DFT results

FeTaSe$_4$ [P$\bar{6}$m2] (NSP calculation) was studied in r2SCAN+rVV10, where its D(E) averaged from about 0.4 eV below to about 0.4 eV above E$_F$ equals 0.776 states/eV per atom and its energy relative to the ferromagnetically initialized state equals 541.0 meV per Fe atom.
CdFeTe2 [P-4m2] (+2% biaxial strain in the (001) plane) was studied in PBEsol (remark: doubtful), where its D(E) averaged from about 0.4 eV below to about 0.4 eV above E$_F$ equals 0.729 states/eV per atom.
Within SCAN, NaCl-type CdTe (remark: doubtful) is found to have a D(E) averaged from about 0.4 eV below to about 0.4 eV above E$_F$ of 0.312 states/eV per atom.
Within PBE, a two-dimensional (2D) nanosheet of NbS$_2$ is found to have a D(E) averaged from about 0.4 eV below to about 0.4 eV above E$_F$ of 0.493 states/eV per atom.
HfNbTi$_2$O$_8$ [Cmm2] was studied in PBEsol (remark: doubtful), where its D(E) averaged from about 0.4 eV below to about 0.4 eV above E$_F$ equals 0.346 states/eV per atom, its near-E$_F$ spin polarization equals 38.02 % and its largest local spin magnetic moment μ$_{spin}$ equals 0.282 μ_B.
Within PBE, LiCu$_3$In$_2$ [P6$_3$/mmc] is found to have a D(E) averaged from about 0.4 eV below to about 0.4 eV above E$_F$ of 0.371 states/eV per atom and an energy difference ΔE with respect to the P$\bar{3}$m1 ordered configuration of -7.530 meV/atom.
Within PBEsol, ZrTi$_3$Si$_8$ [Amm2] (uniaxial [010] strain of -0.8%) is found to have a D(E) averaged from about 0.4 eV below to about 0.4 eV above E$_F$ of 0.280 states/eV per atom, an energy relative to the unstrained structure of 0.712 meV/atom and a uniaxial normal stress (compression negative) of -1.790 GPa.
Within revTPSS, RuCo$_3$Si$_8$ [C2/m] (under 6 GPa pressure) is found to have a D(E) averaged from about 0.4 eV below to about 0.4 eV above E$_F$ of 0.378 states/eV per atom.
Ti$_2$O$_3$ [P$\bar{3}$1c] was studied in PBE, where its D(E) averaged from about 0.4 eV below to about 0.4 eV above E$_F$ equals 0.647 states/eV per atom, its near-E$_F$ spin polarization equals 10.37 %, its largest local spin magnetic moment μ$_{spin}$ equals 0.223 μ_B and its ΔE relative to Pnma equals 51.52 meV/atom.
TiNbO$_4$ [Pmn2$_1$] was studied in PBE (remark: doubtful), where its D(E) averaged from about 0.4 eV below to about 0.4 eV above E$_F$ equals 0.443 states/eV per atom.
ZrMo2ReS8 [P3m1] (-2.4% biaxial strain in the (0001) plane) was studied in optB88-vdW, where its D(E) averaged from about 0.4 eV below to about 0.4 eV above E$_F$ equals 0.319 states/eV per atom.
Be$_2$Mn [P6$_3$/mmc] ((0001) biaxial strain, ε = +0.8%) was studied in PBEsol, where its D(E) averaged from about 0.4 eV below to about 0.4 eV above E$_F$ equals 0.642 states/eV per atom, its energy relative to the unstrained structure equals 1.423 meV/atom and its average of the two in-plane principal stresses (tension taken as positive) equals 3.671 GPa.
Within PBEsol, Re3O4 [R-3m] (at 6 GPa) is found to have a D(E) averaged from about 0.4 eV below to about 0.4 eV above E$_F$ of 0.443 states/eV per atom.
Within r²SCAN, Ti2ZrNbGe2Si6 [C222] (+0.8% biaxial strain in the (010) plane) is found to have a D(E) averaged from about 0.4 eV below to about 0.4 eV above E$_F$ of 0.281 states/eV per atom, an energy relative to the unstrained structure of 1.744 meV/atom and an average of the two in-plane principal stresses (tension taken as positive) of 2.306 GPa.
GaTaC2 [P3m1] was studied in rSCAN, where its D(E) averaged from about 0.4 eV below to about 0.4 eV above E$_F$ equals 0.262 states/eV per atom.
Within r²SCAN, ThB$_2$C [R$\bar{3}$m] is found to have a D(E) averaged from about 0.4 eV below to about 0.4 eV above E$_F$ of 0.228 states/eV per atom.
Within PBEsol, NiAs-type VP is found to have a D(E) averaged from about 0.4 eV below to about 0.4 eV above E$_F$ of 0.607 states/eV per atom.
YZr$_2$Ni$_3$Al$_3$ [Imm2] was studied in PBE, where its D(E) averaged from about 0.4 eV below to about 0.4 eV above E$_F$ equals 0.595 states/eV per atom.
Within r²SCAN, Ni$_3$O$_4$ spinel ((001) biaxial strain, ε = +3%) is found to have a D(E) averaged from about 0.4 eV below to about 0.4 eV above E$_F$ of 0.645 states/eV per atom, an energy relative to the unstrained structure of 10.32 meV/atom and an average of the two in-plane principal stresses (tension taken as positive) of 5.341 GPa.
Within LDA, Bi2Se [P-3m1] (-0.5% biaxial strain in the (0001) plane) is found to have a D(E) averaged from about 0.4 eV below to about 0.4 eV above E$_F$ of 0.474 states/eV per atom.
Within PBEsol, MgCo$_6$Si$_6$ [P6/mmm] is found to have a D(E) averaged from about 0.4 eV below to about 0.4 eV above E$_F$ of 0.526 states/eV per atom.
CoNi [R$\bar{3}$m] was studied in PBEsol, where its D(E) averaged from about 0.4 eV below to about 0.4 eV above E$_F$ equals 1.192 states/eV per atom, its near-E$_F$ spin polarization equals -66.05 % and its largest local spin magnetic moment μ$_{spin}$ equals 1.610 μ_B. When CoNi (alloy, Fm-3m) is measured, the ordered moment is 1.8 μB (for Co, neutron diffuse scattering).
Within PBE, PbSi$_2$Ge$_3$ [C222] ((010) biaxial strain, ε = -3%) is found to have a D(E) averaged from about 0.4 eV below to about 0.4 eV above E$_F$ of 0.088 states/eV per atom, an energy relative to the unstrained structure of 15.54 meV/atom and an average of the two in-plane principal stresses (tension taken as positive) of -3.363 GPa.
Within PBE, Li$_3$FeN$_2$ [Ibam] is found to have a D(E) averaged from about 0.4 eV below to about 0.4 eV above E$_F$ of 0.355 states/eV per atom, a near-E$_F$ spin polarization of -40.51 % and a largest local spin magnetic moment μ$_{spin}$ of 0.804 μ_B.